{"compound": "CsCuS6", "space_group": "P-1", "method": "vdW-DF2", "formation energy [eV per atom]": -0.40}
{"compound": "titanium aluminum carbide 312 MAX phase", "method": "vdW-DF-cx", "volume [Å³ per atom]": 12.5}
{"compound": "rocksalt niobium carbide", "method": "hybrid DFT (HSE06)", "net magnetic moment [μB per atom]": 0.00}
{"compound": "CaB3O3(OH)5·4H2O", "space_group": "P21/c", "method": "vdW-DF3-opt2", "remark": "it relaxed far from the starting structure", "formation energy [eV per atom]": -1.64}
{"compound": "palladium cobaltate delafossite", "expt.": "bulk modulus = 224 GPa (delafossite, 3rd-order Birch-Murnaghan fit, high-pressure XRD)", "method": "HSEsol", "bulk modulus [GPa]": 256}
{"compound": "rutile manganese(II) fluoride", "expt.": "formation enthalpy = -189 kcal/mol, or -2.73 eV/atom (single crystal, 298 K)", "method": "DFT (r2SCAN)", "formation energy [eV per atom]": -2.89}
{"compound": "YbP", "space_group": "Fm-3m", "method": "DFT (r2SCAN)", "formation energy [eV per atom]": -1.44}
{"compound": "LaSbS2Br2", "space_group": "P2_1/c, monoclinic", "method": "rVV10", "lattice constant a [Å]": 8.871, "lattice constant b [Å]": 9.317, "lattice constant c [Å]": 17.267, "cell angle β [degrees]": 104.57}
{"compound": "BiCuOSe", "space_group": "P4/nmm", "method": "vdW-DF3-opt2", "formation energy [eV per atom]": -0.73}
{"compound": "potassium metavanadate", "space_group": "Pbcm, orthorhombic", "expt.": "volume = 15.87 Å³/atom (diffraction)", "method": "PBE+U", "volume [Å³ per atom]": 16.8}
{"compound": "Ce7Ni3", "space_group": "P6_3mc, hexagonal", "method": "revPBE", "net magnetic moment [μB per atom]": 0.18}
{"compound": "half-Heusler HfCoSb", "space_group": "F-43m", "method": "PBE+U", "calculated least direct gap [eV]": 1.79}
{"compound": "zincblende aluminum phosphide", "expt.": "a = 5.451 Å (cubic)", "method": "r2SCANh", "lattice constant a [Å]": 5.475}
{"compound": "K3Ta2AsS11", "space_group": "Cc, monoclinic", "expt.": "volume = 24.22 Å³/atom (100 K, diffraction)", "method": "B3LYP", "remark": "it relaxed far from the starting structure", "volume [Å³ per atom]": 28.4}
{"compound": "alpha-Ta5Si3", "space_group": "I4/mcm", "expt.": "volume = 15.44 Å³/atom (diffraction)", "method": "r2SCANh", "volume [Å³ per atom]": 15.7}
{"compound": "antimony trifluoride", "space_group": "Ama2, orthorhombic", "expt.": "formation enthalpy = -915.5 kJ/mol (orthorhombic, 298 K)", "method": "HSEsol", "formation energy [eV per atom]": -2.38}
{"compound": "chalcopyrite copper indium sulfide", "space_group": "I-42d, tetragonal", "method": "HSEsol", "highest phonon at Γ with LO-TO splitting [cm⁻¹]": 357}
{"compound": "layered LiVO2", "space_group": "R-3m, rhombohedral", "method": "vdW-DF3-opt2", "remark": "in its own antiferromagnetic order", "net magnetic moment [μB per atom]": 0.00}
{"compound": "CsHoZnTe3", "space_group": "Cmcm, orthorhombic", "expt.": "band gap = 2.12 eV (approximate value)", "method": "r2SCAN+rVV10", "remark": "4f levels left out", "calculated least direct gap [eV]": 1.70}
{"compound": "tetragonal cerium dicarbide", "space_group": "I4/mmm, tetragonal", "expt.": "ordered moment = 1.74 μB (for Ce, 5 K, neutron powder diffraction)", "method": "BEEF-vdW", "spin moment of Ce [μB]": 0.74}
{"compound": "chalcopyrite zinc tin antimonide", "expt.": "band gap = 0.4 eV (chalcopyrite, 298 K)", "method": "r2SCAN, corrected for spin-orbit coupling", "calculated band gap [eV]": 0.00}
{"compound": "pentaniobium trisilicide", "space_group": "I4/mcm, tetragonal", "expt.": "volume = 16.03 Å³/atom (diffraction)", "method": "r2SCANh", "volume [Å³ per atom]": 16.0}
{"compound": "bcc molybdenum", "expt.": "shear modulus = 117 GPa (297 K), Young's modulus = 343 GPa (bcc), Poisson's ratio = 0.32 (bcc, 298 K), C11 = 440.8 GPa (bcc, single crystal, 298 K), C12 = 163 GPa (body-centered cubic, quoted earlier experiment)", "method": "SCAN", "isotropic shear modulus [GPa]": 129, "isotropic Young's modulus [GPa]": 335, "isotropic Poisson's ratio": 0.300, "elastic constant C11 [GPa]": 504, "elastic constant C12 [GPa]": 166, "elastic constant C13 [GPa]": 166}
{"compound": "CsCl-type cesium bromide", "expt.": "refractive index = 1.6984 (cubic, at 589 nm, 298 K)", "method": "RPBE", "remark": "of the electrons alone, at long wavelengths", "refractive index": 1.63, "birefringence": 0.000}